* Mn2ThO6 (space group P-31m, No. 162): a Pourbaix diagram (r²SCAN+U, with tabulated energies of ions and oxides) maximum fraction of atoms other than O and H dissolved or released as gas at pH 14 between 0.6 and 1.5 V 67 %, Pilling–Bedworth ratio for the O-containing solids formed at the material's least stable point from 0.6 to 1.5 V at pH 14 0.40, worst-case Pourbaix instability (pH = 14, E = 0.6 to 1.5 V) 0.11 eV per atom